## monoclinic HfO2
DFT-HSE06 results
calculated band gap: 5.7 eV
expt.: band gap 5.8 eV (monoclinic)

## NaTa2In [P4/nmm, #129]
DFT-PBEsol results
volume: 22 Å³ per atom

## (010)-oriented GeSBrCl surface [Pna21, #33]
DFT-r2SCAN results
surface energy: 0.0 J/m²

## Zr2Ge2PS [P4mm]
DFT-r2SCAN results
volume: 18 Å³ per atom

## MgMoO4 [P-1]
DFT-HSE06 results
calculated band gap: 5.8 eV
expt.: MgMoO4 (C2/m): optical gap 4.97 eV (the energy at which the edge's Urbach tails converge, from 100 to 500 K, by optical absorption, on a single crystal)

## KAu5 [P6/mmm, #191]
DFT-PBEsol results
bulk modulus: 100 GPa

## Ba2Au12Ge7 [P-3], (0001) surface
DFT-r2SCAN results
remark: perhaps lowered by a distortion
surface energy: 0.6 J/m²

## Ti2BiAs [P63/mmc]
DFT-r2SCAN results
shear modulus: 62 GPa
Young's modulus: 154 GPa